{"formula": "ZnTiCTe", "sg": "R3m", "xc": "SevenNet-l3i5 (machine-learned potential)", "elastic stiffness constant C44 [GPa]": 11.31}
{"formula": "tetragonal Fe₃Co₂Pd intermetallic", "sg": "P4/mmm", "xc": "PET-OMat-S (machine-learned potential)", "elastic stiffness constant C44 [GPa]": 99.87}
{"formula": "HfPtSi", "sg": "F-43m", "xc": "DFT-PBEsol", "elastic stiffness constant C44 [GPa]": 86.68, "Hill-averaged Poisson ratio": 0.322, "polycrystalline longitudinal sound velocity [km/s]": 4.738, "vt (polycrystal) [km/s]": 2.426, "Debye temperature derived from elastic moduli [K]": 306.9}
{"formula": "trigonal copper indium aluminum oxide Cu₃In₂AlO₆", "sg": "P3̄m1", "xc": "SevenNet-l3i5 (machine-learned potential)", "elastic stiffness constant C44 [GPa]": 25.42, "Hill-averaged Poisson ratio": 0.368, "polycrystalline longitudinal sound velocity [km/s]": 5.809, "vt (polycrystal) [km/s]": 2.654, "Debye temperature derived from elastic moduli [K]": 380.5}
{"formula": "trigonal Ga₂AlAs₂Sb", "sg": "P3m1", "xc": "DFT (LDA)", "elastic stiffness constant C44 [GPa]": 34.96, "Hill-averaged Poisson ratio": 0.256, "hardness (Vickers, empirical estimate) [GPa]": 5.793, "polycrystalline longitudinal sound velocity [km/s]": 4.828, "vt (polycrystal) [km/s]": 2.764, "Debye temperature derived from elastic moduli [K]": 316.3}
{"formula": "hexagonal WSeTe", "sg": "P6̄m2", "xc": "PET-MAD-S 1.6+D3(BJ) (machine-learned potential)", "elastic stiffness constant C44 [GPa]": 9.49}
{"formula": "trigonal ordered In₀.₇₅Ga₀.₂₅Se", "sg": "P3m1", "xc": "PET-MAD-S 1.6+D3(BJ) (machine-learned potential)", "elastic stiffness constant C44 [GPa]": 8.92}
{"formula": "trigonal AlB₂As₂P", "sg": "P3m1", "xc": "MACE-MPA-0 (machine-learned potential)", "elastic stiffness constant C44 [GPa]": 30.25, "Hill-averaged Poisson ratio": 0.339, "hardness (Vickers, empirical estimate) [GPa]": 5.178, "polycrystalline longitudinal sound velocity [km/s]": 5.906, "vt (polycrystal) [km/s]": 2.918, "Debye temperature derived from elastic moduli [K]": 388.9}
{"formula": "tetragonal CoRuAl₂ intermetallic", "sg": "P4/mmm", "xc": "PET-OMat-S (machine-learned potential)", "elastic stiffness constant C44 [GPa]": 120.9, "Hill-averaged Poisson ratio": 0.262, "polycrystalline longitudinal sound velocity [km/s]": 6.715, "vt (polycrystal) [km/s]": 3.813, "Debye temperature derived from elastic moduli [K]": 541.6}
{"formula": "trigonal HfZrCN", "sg": "P3m1", "xc": "PET-MAD-S 1.6 (machine-learned potential)", "elastic stiffness constant C44 [GPa]": 105.6, "Hill-averaged Poisson ratio": 0.237, "polycrystalline longitudinal sound velocity [km/s]": 6.405, "vt (polycrystal) [km/s]": 3.759, "Debye temperature derived from elastic moduli [K]": 537.9}
{"formula": "argutite (GeO₂)", "xc": "rigid-ion Morse (force field)", "elastic stiffness constant C44 [GPa]": 168.8, "Hill-averaged Poisson ratio": 0.256, "polycrystalline longitudinal sound velocity [km/s]": 9.014, "vt (polycrystal) [km/s]": 5.164, "Debye temperature derived from elastic moduli [K]": 809.2, "measured": "C44 161.5 GPa (single crystal, ultrasonics), Poisson's ratio 0.256 (rutile, 293 K, Hill average of single-crystal elastic constants, ultrasonic pulse), longitudinal speed of sound 8.56 km/s (rutile, 293 K, Hill average of single-crystal elastic constants, ultrasonic pulse), transverse speed of sound 4.85 km/s (rutile, polycrystal), Debye temperature 870 K (tetragonal)"}
{"formula": "cubic Ti₂NbPt intermetallic", "sg": "Fm3̄m", "xc": "DFT-r2SCAN", "elastic stiffness constant C44 [GPa]": 53.98, "Hill-averaged Poisson ratio": 0.339, "polycrystalline longitudinal sound velocity [km/s]": 5.176, "vt (polycrystal) [km/s]": 2.552, "Debye temperature derived from elastic moduli [K]": 339.5}